Calculated properties

We ran LAK on HfTi₃Si₄ in Pmn2₁, no. 31 (Pmn21 atomic arrangement with 40% mixed pairs) and found that its calculated band gap is 0.0 eV.
When niobium nitride in P6₃mc, no. 186 is calculated with BLYP (remark: doubtful: it includes the strain energy of another functional's geometry), the enthalpy of formation is -1.0 eV per atom. As measured, NbN (phase not stated) has a formation enthalpy of -56.2 kcal/mol (298 K).
When TaVNbCN2 in Amm2 (+3% biaxial strain in the (010) plane) is calculated with DFT (PBEsol), the volume is 11 Å³/atom.
We ran TPSS on Pb₂CuIn in P4/mmm, no. 123 and found that its calculated band gap is 0.0 eV.
When TaWMoAs3 in P-6m2 is calculated with DFT (PBEsol), the ρ_calc is 11.69 g/cm3, the average nearest-neighbor distance is 2.551 Å, the lattice parameter a is 3.332 Å, the cell length c is 20.26 Å and the As-site bond length averaged over the 6 nearest neighbours is 2.560 Å.
We ran DFT (PBE) on tetragonal bilayer strontium ruthenate (uniaxially strained by -2.25% along [110]) and found that its total magnetic moment per atom is 0.3 μ_B/atom.
When Ti₄CN₃ in Pmmm, no. 47 ((001) in-plane biaxial strain of +4.5%, no out-of-plane cell relaxation) is calculated with DFT (PBE), the DOS near EF (about ±0.2 eV) is 0.417 states/eV per atom.
When ZnReN2 in P63/mmc is calculated with PET-MAD-S 1.6 (machine-learned potential) (remark: doubtful: it relaxed to a cell whose proportions differ from the given one's by over 8%), the volume is 10 Å³/atom.
We ran HSEsol on SiGe in P6̄m2, no. 187 and found that its calculated band gap is 0.7 eV. Experimentally, Si0.5Ge0.5 (alloy, amorphous) has an optical gap of 1.45 eV (film, hydrogenated a-Si,Ge:H, about 50 at.% Ge, glow discharge, Tauc plot).
When Hg₅S₂Se₂Te in Imm2, no. 44 is calculated with SevenNet-l3i5 (machine-learned potential), the arithmetic mean of the Voigt and Reuss shear moduli is 12.58 GPa, the isotropic Young's modulus in the Voigt–Reuss–Hill (VRH) scheme is 34.31 GPa, the Hill-averaged Poisson ratio is 0.363, the speed of sound (longitudinal, polycrystalline) is 2.814 km/s, the S-wave velocity of the polycrystalline material is 1.304 km/s and the elastic-constant Debye temperature TD is 140.2 K.
We ran PET-OMAD-S+D3(BJ) (machine-learned potential) on Si2N2O in Cmc21 (remark: without LO-TO splitting) and found that its ω_max(Γ) is 1056 1/cm.
We ran MACE-MPA-0 (machine-learned potential) on Sc₂AlN₃ in P3̄m1, no. 164 (uniaxially strained by +1% along [11̄00]) and found that its volume is 11 Å³/atom.
We ran rev-vdW-DF2 on PbSSe₄ in Pmn2₁, no. 31 and found that its calculated band gap is 0.0 eV.
When AlZr in P6̄m2, no. 187 is calculated with PBE+SOC, the DOS near EF (about ±0.2 eV) is 1.167 states/eV per atom.
When fluorite-type CoSi2 in Fm-3m is calculated with DFT (PBEsol), the volume is 13 Å³/atom. Measurements on CoSi2 (Fm-3m) find a volume of 12.87 Å³/atom (diffraction).
We ran WC on a nanosheet of nickel oxide and found that its WF is 4.9 eV.